{"compound": "wurtzite ZnTe", "system": "-3% (11-20) biaxial strain", "experiment": "unstrained ZnTe (F-43m): electron mass = 0.13 m_e", "method": "DFT-HSE06", "electron effective mass m* [m_0]": 0.20}
{"compound": "MgBi2O4", "space_group": "C2/m", "system": "at a pressure of 4.5 GPa", "method": "DFT-HSE06", "computed direct band gap [eV]": 3.315, "directionally averaged hole effective mass (harmonic mean) [m_0]": 0.848}
{"compound": "akimotoite (MgSiO3)", "space_group": "R-3", "system": "-3% biaxial strain in the (11-20) plane", "method": "TASK", "median photon energy hν for optical transitions [eV]": 16.81}
{"compound": "PdAg5", "space_group": "Cmmm", "method": "PBEsol+DMFT", "largest persistent d-electron local moment in the paramagnet [Bohr magnetons]": 0.010, "largest instantaneous d-shell moment m_inst [Bohr magnetons]": 0.543, "mass enhancement factor": 1.004}
{"compound": "RhCu7", "space_group": "Fm-3m", "system": "(001) biaxial strain, ε_∥ = +2%, ε_⊥ = 0", "method": "DFT (LDA)", "DOS near E_F (about ±0.2 eV) [states/eV per atom]": 0.458, "elastic strain energy [meV atom⁻¹]": 11.18, "mean in-plane normal stress in the tension-positive convention [GPa]": 7.582}
{"compound": "C12H12S4", "space_group": "P21/c", "system": "at a pressure of 8 GPa", "method": "DD-RSH-CAM", "computed energy gap [eV]": 2.18}
{"compound": "Zn4AlGaO7", "space_group": "P63/mmc", "method": "DFT-PBEsol", "bulk modulus [GPa]": 169}
{"compound": "InCrO2", "space_group": "C2/m", "method": "DFT-PBEsol", "volume per atom [A^3/atom]": 12.4}
{"compound": "Ta2Fe3Co", "space_group": "R-3m", "system": "magnetic configuration: parallel", "method": "DFT-PBEsol", "volume per atom [A^3/atom]": 12.4}
{"compound": "In3Na2TiO6", "space_group": "C2/m", "method": "DFT-HSE06", "total magnetic moment per atom [μ_B/atom]": 0.08}
{"compound": "PdZrF6", "space_group": "R-3", "system": "at a pressure of 1.5 GPa", "method": "DFT-r2SCAN", "volume per atom [A^3/atom]": 14.0}
{"compound": "Ag2GeS2Te", "space_group": "Cmc21", "method": "DFT-PBEsol", "E_f [eV atom⁻¹]": -0.15}